Computed values

Mo4W2TaNb (space group #166) was studied in PET-OMat-S (machine-learned potential) (remark: without LO-TO splitting), where its ω_max(Γ) equals 246 cm-1.

Within PBE+D3(BJ), InS (space group P-6m2) (remark: without LO-TO splitting) is found to have an ω_max(Γ) of 291 cm-1. Experimentally, InS (Pnnm) has a highest zone-centre phonon of 317.6 cm⁻¹ (single crystal, 300 K, Raman scattering).

Within PET-MAD-S 1.6 (machine-learned potential), ordered Sn0.375Si0.625 (space group #160) (remark: without LO-TO splitting) is found to have an ω_max(Γ) of 459 cm-1.

Within DFT (PBEsol), SnHfSi2O8 (space group #47) (remark: without LO-TO splitting) is found to have an ω_max(Γ) of 926 cm-1.

Co7Cu (space group #123) was studied in MACE-MPA-0 (machine-learned potential) (remark: without LO-TO splitting), where its ω_max(Γ) equals 243 cm-1.

Within PET-MAD-S 1.6 (machine-learned potential), Ga5PAs3Sb (space group #8) (remark: without LO-TO splitting) is found to have an ω_max(Γ) of 336 cm-1.

InAuCs2I6 (space group #123) was studied in PET-OMAD-S (machine-learned potential) (remark: without LO-TO splitting), where its ω_max(Γ) equals 146 cm-1.

rock salt TaC (space group #225) was studied in DFT (PBE) (remark: without LO-TO splitting), where its ω_max(Γ) equals 546 cm-1.